Computed values

* Cs2HfCl6 [Fm-3m], (111) surface, 17.9 Å film: DFT (PBEsol) calculated band gap 4.14 eV; vs observed: bulk Cs2HfCl6 (Fm-3m): optical gap 5.6 eV (powder, photoluminescence excitation maximum of the intrinsic 375 nm emission)
* rhombohedral HfTa2NbC3 [R3m], neutral Ta vacancy (6-fold site), 28-atom host supercell, chemical potentials taken from the elemental phases: PET-OMAD-S (machine-learned potential) E_form 6.47 eV
* tetragonal MoGeSi (110) surface [I4mm], 4.6 Å slab: revPBE (remark: doubtful: it includes the strain energy of another functional's geometry) E_surf 1.71 J/m^2
* monoclinic InGaAlAs3 (010) surface [Cm], 8.3 Å slab: DFT (PBE) mean nearest-neighbour distance 2.501 Å, film thickness (nucleus to nucleus) 6.866 Å, minimum distance between any two atoms 2.452 Å
* rhombohedral ordered PbGe0.5Sn0.5 [R3m], Sb substitutional on Ge, Sb doping level: 25%: DFT (r2SCAN) DOS near E_F (about ±0.4 eV) 0.229 states/eV per atom
* antifluorite Rb2Se [Fm-3m], (111) surface, 4.6 Å film: DFT (PBEsol) calculated band gap 1.73 eV
* MnP-type palladium monosilicide, neutral Si vacancy, supercell of 32 atoms: DFT (PBEsol) DOS near E_F (about ±0.4 eV) 0.252 states/eV per atom
* orthorhombic Zn3S2Se (100) surface [Imm2], 9.6 Å slab: PBEsol+D3(BJ) conduction band minimum below the vacuum level 3.56 eV
* B1 zinc(II) oxide: DFT (PBE) calculated band gap 0.93 eV; vs observed: ZnO (hexagonal): band gap 3.3 eV (298 K, direct, approximate)
* β-NaFeO2-type zinc germanium nitride (100) surface, 5.4 Å slab: HSE06@PBE calculated minimum direct band gap 2.869 eV; vs observed: bulk ZnGeN2 (Pna21): band gap 3.2 eV (powder, diffuse reflectance at room temperature)
* In2TeSe [R3m], I substituting for Se, 1 in 7: PBE+D3(BJ) calculated E_LUMO − E_HOMO 0.000 eV
* rock-salt MgSe [Fm-3m], (110) surface, 7.8 Å film: hybrid DFT (HSE06) E_vac − E_VBM 5.70 eV